First-principles data

Formula; Space group; Case; Functional; Remark; Volume [Å³ per atom]; experiment
PbSnSSe; R3m; biaxially strained by +0.8% in the (0001) plane; LAK; doubtful: it relaxed to a cell whose proportions differ from the given one's by over 8%; 30.7; -
β-quartz GeO2; P6222; -; r2SCAN meta-GGA; -; 16.3; GeO2 (P42/mnm): volume = 9.20 Å³/atom (diffraction)
TlAuNBi; R3m; 3 GPa; DFT (PBE); -; 23.2; -
Ru3Ni3P4; Pmm2; -; MACE-MPA-0 (machine-learned potential); -; 12.8; -
B2 NiSi; -; -; DFT (PBE); -; 11.4; NiSi (Pnma): volume = 12.15 Å³/atom (diffraction)
Hf2ZrMoC4; C2/m; -; DFT (PBE); -; 12.0; -
M'-YTaO4; -; biaxially strained by +1% in the (010) plane; DFT (PBE); -; 12.7; unstrained YTaO4 (P2/c): volume = 12.22 Å³/atom (diffraction)
Cd3TeO6; P21/c; +1.5% biaxial strain in the (010) plane; PET-MAD-S 1.6 (machine-learned potential); -; 12.8; -
Cs3Bi; Fm-3m; -; DFT-LDA; -; 44.9; -
Hf3ZrC2N2; Pm; +1% uniaxial strain along [001]; MACE-MPA-0 (machine-learned potential); -; 12.2; -
KScHf2O6; Amm2; -; PET-MAD-S 1.6 (machine-learned potential); -; 13.8; -
CaZnO2; P3m1; -; r2SCAN meta-GGA; -; 14.6; -
FePtPdNi; Pmmm; -; MACE-MPA-0 (machine-learned potential); -; 13.7; -
LiNO3; R-3c; -; PET-OMAD-S (machine-learned potential); -; 9.5; -
ZrRuN2; R-3m; -; SevenNet-0+D3(BJ) (machine-learned potential); -; 10.6; -
In3GaP4; P-43m; -; PET-MAD-S 1.6 (machine-learned potential); -; 24.2; -
KErMnO4; P4/nmm; -; PBE+U; -; 13.1; -
SiC; R-3m; -; PBE+D3; -; 11.0; SiC (R3m): volume = 10.36 Å³/atom (diffraction)
Lu3Ni6Si2; Im-3m; -; DFT (PBE); -; 14.7; -
CoCuTe4; P21/c; biaxially strained by +1.5% in the (001) plane; PW91; -; 23.3; -
LiNbS3; R3c; biaxially strained by +0.5% in the (0001) plane; DFT (PBE); -; 19.7; -
Sn2Ge3Se4Te; I4mm; -; DFT-LDA; -; 24.1; -
Ti; P6/mmm; -; MEAM (force field); -; 17.7; Ti (P63/mmc): volume = 17.66 Å³/atom (diffraction)
TiGeSi2O8; P3m1; -; DFT (PBEsol); -; 19.6; -
GeSc2SeTe3; Imm2; at 3 GPa; DFT (PBEsol); -; 25.3; -
Pt3TeO6; R3; -; DFT (PBEsol); -; 13.0; -
Ba2ZrSnO6; Fm-3m; -; DFT-LDA; -; 13.9; -
TiWSi4; Amm2; -2.4% strain applied along the [001] axis; MACE-MPA-0 (machine-learned potential); doubtful: it relaxed to a cell whose proportions differ from the given one's by over 8%; 13.6; -
KNaGa2O4; P1; -; SevenNet-0 (machine-learned potential); -; 11.8; -
ScZn2CrO5; P63/mmc; -; PBE+U; -; 12.0; -
Sr2HfSnO6; P4/mbm; -; r2SCAN meta-GGA; -; 13.5; -
InAlP2; P-4m2; +1% uniaxial strain along [110]; PET-OMAD-S+D3(BJ) (machine-learned potential); -; 22.2; -